Calculated properties

GGA-PBEsol gives Ag2AuPd2 (Aea2) a formation enthalpy of 0.13 eV per atom.
r2SCAN+rVV10 gives MgPbSe2 (Cm) a formation enthalpy of -0.85 eV per atom.
PBE+D4 gives BrCl3Cs2Rb2 (P4mm) a formation enthalpy of -2.03 eV per atom.
LAK predicts that CdIn (R-3m) (remark: doubtful: it includes the strain energy of another functional's geometry) has a formation enthalpy of 0.03 eV per atom.
GGA-PBE gives MnO4Ti (Cmmm) a formation enthalpy of -2.42 eV per atom.
PW91 gives a two-dimensional (2D) nanosheet of C2CuN2S2 (remark: doubtful: it includes the strain energy of another functional's geometry) a formation enthalpy of 0.25 eV per atom.
RPBE gives Cr4GaAlC2 (P-6m2) (remark: doubtful: it includes the strain energy of another functional's geometry) a formation enthalpy of -0.13 eV per atom.
GGA-PBE predicts that GeS2Sn (P4/mmm) has a formation enthalpy of -0.29 eV per atom.
GGA-PBE gives Cd4Mg3S2Se5 (R3m) a formation enthalpy of -0.90 eV per atom.
GGA-PBE gives NbO6Sr2Zr (P4/mmm) a formation enthalpy of -3.01 eV per atom.
optB88-vdW predicts that 1T-Se2Ta (P-3m1) has a formation enthalpy of -0.83 eV per atom.
rev-vdW-DF2 gives SSb4Se (P-3m1) a formation enthalpy of -0.11 eV per atom.
r²SCAN predicts that HfZrVN3 (P3m1) (remark: doubtful) has a formation enthalpy of -1.62 eV per atom.
PBE+U gives Co4FeO8Sb (C2/m) a formation enthalpy of -1.57 eV per atom.
GGA-PBE gives CuTi (R-3m) (remark: doubtful: it includes the strain energy of another functional's geometry) a formation enthalpy of 0.13 eV per atom. Measurements on CuTi (P4/nmm) find a formation enthalpy of -19.2 kJ/mol (powder, high-temperature calorimetry).
MACE-MPA-0 (machine-learned potential) gives O6Pb2RuZr (I4mm) a formation enthalpy of -1.85 eV per atom.
PBE+D4 predicts that AlBr8Mg2Tl (Cmmm) (remark: doubtful: it includes the strain energy of another functional's geometry) has a formation enthalpy of -1.31 eV per atom.
r2SCAN+D3(BJ) gives CuH2Li (R-3m) (started as R-3m) (remark: doubtful: it includes the strain energy of another functional's geometry) a formation enthalpy of -0.14 eV per atom.
PET-OMAD-S (machine-learned potential) predicts that YSc2InN4 (Cm) has a formation enthalpy of -1.43 eV per atom.
PET-OMat-S (machine-learned potential) predicts that Ga7P3Sb4 (R3m) has a formation enthalpy of -0.19 eV per atom.
GGA-PBE predicts that Cl5Nb (P21/c) (remark: doubtful: it includes the strain energy of another functional's geometry) has a formation enthalpy of -1.31 eV per atom. Experiment gives Cl5Nb (C2/m) a formation enthalpy of -796 kJ/mol, or -1.37 eV/atom (298 K).
GGA-PBEsol gives B2CdSbSc6 (P4/mmm) a formation enthalpy of -0.48 eV per atom.
SevenNet-l3i5+D3(BJ) (machine-learned potential) gives In2O3 (Pnma) a formation enthalpy of -1.46 eV per atom. In experiments on In2O3 (Ia-3), the formation enthalpy is -930.9 kJ/mol (298 K).
r2SCAN+rVV10 predicts that SnCdO2 (P4mm) (remark: doubtful: it includes the strain energy of another functional's geometry) has a formation enthalpy of -1.18 eV per atom.